SrMg2O3 (Immm) | TM (remark: doubtful: it includes the strain energy of another functional's geometry) | formation energy -2.77 eV/atom
Lu6MnAs2 (P-62m) | PET-OMat-S (machine-learned potential) (remark: without LO-TO splitting) | highest zone-center phonon 209 cm-1
Pd2Si (P63/mmc) | SevenNet-l3i5 (machine-learned potential) | lowest optical phonon at the zone centre (negative if imaginary) -123.2 cm⁻¹
CrN6Nb3Zr2 (P3m1), ferromagnetic | HSE | theoretical band gap 0.00 eV
Co2GeMn (Fm-3m), +3% (001) biaxial strain, out-of-plane dimension fixed | HSE | theoretical band gap 0.00 eV [observed: unstrained Co2GeMn (L21 Heusler, Fm-3m): band gap = 0 eV (metallic, no gap)]
TbCuC2 (Amm2) | r²SCAN | formation energy -0.18 eV/atom
FePd2Pt5 (I4/mmm), P = 1.5 GPa | BEEF-vdW | density of states within about 0.2 eV of the Fermi level 1.041 states/eV per atom | spin polarisation near the Fermi level -8.95 % | largest spin moment on one atom 3.279 μB
Mn2Pd12BiSb (I4/mmm), spins alternating (101) planes | GGA-PBEsol | volume 15.3 Å³/atom